Task: estimate the LDA result for AgSO$_{4}$ (I$\bar{4}$, No. 82).
Answer: lowest Γ-point phonon frequency excluding acoustic modes (imaginary reported as negative) 31.55 1/cm

Q: What does r2SCAN give for magnesium-site gallium (GaMg) in zincblende MgTe (on 1 of 16 sublattice sites)?
A: The M$_{tot}$ per cell is 1 μB and the maximum local spin moment is 0.248 μB.

Q: What does MS-PBEl give for CrCo$_{5}$As (P4/mmm, No. 123) (remark: doubtful)?
A: The electronic DOS in a window of about ±0.4 eV centered on the Fermi energy is 0.776 states/eV per atom, the spin polarisation in the vicinity of the Fermi level is -62.42 % and the maximum local spin moment is 2.032 μB.

Task: estimate the SOGGA result for V substituting for Al in wurtzite AlN (P63mc) (1 in 36) (remark: doubtful: it includes the strain energy of another functional's geometry).
Answer: ΔE$_{sub}$ 2.60 eV

Task: estimate the HSE06 result for aluminum-site nickel (NiAl) in rhombohedral LaAlO$_{3}$ (R$\bar{3}$c, No. 167) (with 7.14% nickel) (remark: doubtful).
Answer: calculated widest gap in the density of states around E$_{F}$ 1.755 eV
As measured, undoped LaAlO3 (rhombohedral perovskite, R-3c) has a band gap of 5.5 eV (single crystal, 300 K, VUV optical absorption).

Task: estimate the rSCAN result for BaMgSi (Pnma).
Answer: formation enthalpy -0.41 eV atom⁻¹

Q: What does PBEsol give for Pd$_{5}$Ni$_{2}$ (I4/mmm, No. 139) (remark: without LO-TO splitting)?
A: The highest optical phonon frequency at Γ is 257 1/cm.

Q: What does vdW-DF3-opt1 give for the (11$\bar{2}$0) facet of Mo$_{2}$Ru$_{5}$ (R$\bar{3}$m, No. 166) (film thickness 6.7 Å)?
A: The electronic DOS in a window of about ±0.2 eV centered on the Fermi energy is 1.227 states/eV per atom.

Q: What does PBEsol give for Ir4Sb3AsS4 (R3)?
A: The m$_{h}$* (harmonic average over directions) is 0.458 m0 and the energy relative to the composition-weighted average of IrSbS and IrAsS in their P213 forms is 21.93 meV per atom.

Task: estimate the r²SCAN+rVV10 result for the (101) facet of CaCu$_{8}$As$_{4}$ (I4/m, No. 87) (film thickness 10.7 Å) (remark: doubtful: it includes the strain energy of another functional's geometry).
Answer: surface energy 1.26 J/m²

Task: estimate the PBEsol result for Fe$_{2}$AlB$_{2}$ (P4/mbm, No. 127).
Answer: electronic DOS in a window of about ±0.4 eV centered on the Fermi energy 0.456 states/eV per atom, spin polarisation in the vicinity of the Fermi level -20.98 % and maximum local spin moment 1.265 μB
Measurements on Fe2AlB2 (orthorhombic Fe2AlB2 type, Cmmm) find an ordered moment of 1 μB (powder, for Fe, magnetometry).

Q: What does PBEsol give for Na$_{3}$CrO$_{4}$ (I$\bar{4}$2m, No. 121)?
A: The formation enthalpy is -1.84 eV atom⁻¹.